compound & symmetry & case & experiment & method & remark & result \\
\hline
Sr-La compound SrLa & - & (11$\bar{2}$0)-oriented film, around 12 angstroms thick, outermost strontium swapped out for calcium & - & revPBE & - & workfunction 1.57 eV \\
B1 AlN & - & (110)-oriented surface, 10.0 Å thick layer & - & LAK & doubtful: it includes the strain energy of another functional's geometry & surface energy γ 3.44 J/m2 \\
magnesium tin nitride (MgSnN$_{2}$) & R3m, rhombohedral & (11$\bar{2}$0)-oriented surface, 10.1 Å thick layer & bulk MgSnN2 (alloy, Fm-3m): band gap 2.3 eV & HSE & - & calculated band gap E$_{g}$ 1.19 eV \\
Nb$_{2}$Se$_{3}$SBr$_{4}$ & Cm, monoclinic & - & - & PBE+D3(BJ) & doubtful & mean electronic dielectric constant ε$_{∞}$ 7.030; isotropically averaged refractive index n(λ → ∞) 2.651 \\
w-BN & P6$_{3}$mc, hexagonal & (11$\bar{2}$0)-oriented surface, 3.8 Å thick layer & - & GGA-PBE & - & ionization potential (IP) 6.20 eV \\
Au-Zn-Cd compound Au$_{2}$ZnCd & P2/m, monoclinic & - & - & AM05 & - & volume per atom 16.7 Å3/atom \\
γ-Fe$_{2}$SiO$_{4}$ & - & substitutional Al impurity at the Si site, substitution level 1/4 & - & LDA & - & net spin magnetisation per cell 33 μB; largest local magnetic moment (spin contribution) 3.597 μB \\
HfZrSnGeO8 & Pmmm & - & - & GGA-PBE & - & electron effective mass 0.32 m_e \\